rev-vdW-DF2 run on Mo2 S8 Ta1 Zr1 (Pmm2) finished: average volume per atom = 19.2 Å^3/atom
r2SCAN+D3(BJ) run on Al2 S4 Zn1 (P-3m1) finished: average volume per atom = 19.9 Å^3/atom [expt.: Al2 S4 Zn1 (Fd-3m): volume 17.88 Å³/atom (diffraction)]
HSE run on AgCuMgSiSe4 (I-4) finished: average volume per atom = 23.7 Å^3/atom
MACE-MPA-0 (machine-learned potential) run on C5 Nb1 Ta3 (Cm) finished: average volume per atom = 12.3 Å^3/atom